DFT results

hexagonal titanium sulfide (Ti2S) (space group P63/mmc, hexagonal) by HISS -> calculated band gap 0.00 eV [experimental value: Ti2S (Pnnm): band gap = 0 eV (metallic, no gap)]
tetragonal intermetallic VCu2Zn (space group P4/mmm, tetragonal) by DFT-LDA (remark: doubtful: it includes the strain energy of another functional's geometry) -> enthalpy of formation 0.01 eV per atom
cubic intermetallic CaZnAgGa (space group F-43m, cubic) by DFT-LDA -> volume per atom 17.9 Å³ per atom
orthorhombic intermetallic Rh2CuTi3 (space group Cmmm, orthorhombic) by DFT-LDA -> calculated band gap 0.00 eV
Rh2CuV (space group Fm-3m), on the lattice of Rh2CuPb by PET-MAD-S 1.6 (machine-learned potential) (remark: without LO-TO splitting) -> maximum zone-center phonon frequency (no LO-TO splitting) 146 cm^-1
LaCo2B2 (space group I4/mmm), -3% biaxial strain in the (001) plane by HSE -> calculated band gap 0.00 eV [experimental value: unstrained LaCo2B2 (I4/mmm): band gap = 0 eV (metallic, no gap)]
BN (space group Fmm2), +1.5% shear strain between [100] and [010] by HISS -> calculated E_g (direct) 6.729 eV [experimental value: BN (hexagonal (layered), P63/mmc): smallest direct gap = 6.42 eV (film, 300 K, photocurrent excitation spectroscopy)]
InGaAl3N5 (space group Imm2) by r²SCAN (remark: doubtful) -> directional harmonic mean hole mass ⟨1/m_h*⟩⁻¹ 0.622 m_e
hexagonal InN, (10-10) plane strained biaxially by -4.5% by PET-OMAD-S (machine-learned potential) -> volume per atom 14.8 Å³ per atom [experimental value: unstrained InN (P63mc): volume = 15.39 Å³/atom (diffraction)]
wurtz-kesterite Cu2S4SiZn, (100) plane strained biaxially by +2.4% by SCAN+rVV10 -> calculated E_g (direct) 1.899 eV [experimental value: unstrained Cu2S4SiZn (wurtz-stannite, Pmn21): smallest direct gap = 3.39 eV (single crystal, E perpendicular to c, extrapolated to 0 K, piezoreflectance)]
rhombohedral cesium silver phosphide (Cs3Ag3P2) (space group R-3m, rhombohedral) by BLYP (remark: doubtful: it relaxed to a cell whose proportions differ from the given one's by over 8%) -> directional harmonic mean hole mass ⟨1/m_h*⟩⁻¹ 0.911 m_e
orthorhombic Al2In2NP3 (space group Pmm2, orthorhombic) by HSE -> calculated band gap 1.26 eV
rhombohedral silver lead phosphide (AgPbP) (space group R3m, rhombohedral) by HSE -> calculated E_g (direct) 1.082 eV
orthorhombic CdHgSSe (space group Pmm2, orthorhombic) by r²SCAN -> modulus of rigidity (Hill average) 14.76 GPa, aggregate Young's modulus Y (VRH) 40.66 GPa, ν (Hill average) 0.377, v_L (polycrystal) 3.418 km/s, speed of sound (shear waves, polycrystal) 1.519 km/s
Ga3AlN3As (space group P3m1), +1.2% shear strain between [1-100] and [11-20] by optB88-vdW -> N(E) within ~0.2 eV of E_F 0.136 states/eV per atom
tetragonal ordered Ga0.5Al0.5N (space group P-4m2, tetragonal) by G0W0+BSE -> n(589 nm) with excitonic effects 2.287
rhombohedral titanium telluride (TiTe2) (space group R-3m, rhombohedral) by optB86b-vdW (remark: without LO-TO splitting) -> maximum zone-center phonon frequency (no LO-TO splitting) 261 cm^-1
dolomite-type C2MgO6Sr by GGA-PBEsol -> calculated E_g (direct) 5.209 eV
Cd4SSeTe2 (space group R3m) by rMS-RPBEl -> calculated E_g (direct) 0.367 eV
cubic intermetallic Sc2RuNi (space group Fm-3m, cubic) by r²SCAN -> volume per atom 15.9 Å³ per atom
triclinic Cd4Hg2S4SeTe (space group P1, triclinic), (001) plane strained biaxially by +4.5% by GGA-PBEsol -> lowest ω_opt(Γ) (< 0 if imaginary) 26.50 cm^-1
cubic intermetallic MgRhAgGa (space group F-43m, cubic) by HSE -> volume per atom 15.3 Å³ per atom
cubic intermetallic Sc2IrGa (space group Fm-3m, cubic) by PET-OMAD-S (machine-learned potential) -> volume per atom 17.1 Å³ per atom
pilsenite (Bi4Te3) by GGA-PBEsol (remark: without LO-TO splitting) -> maximum zone-center phonon frequency (no LO-TO splitting) 133 cm^-1 [experimental value: Bi4Te3 (R-3m): highest zone-centre phonon = 132.2 cm⁻¹ (film, 50 nm, Raman)]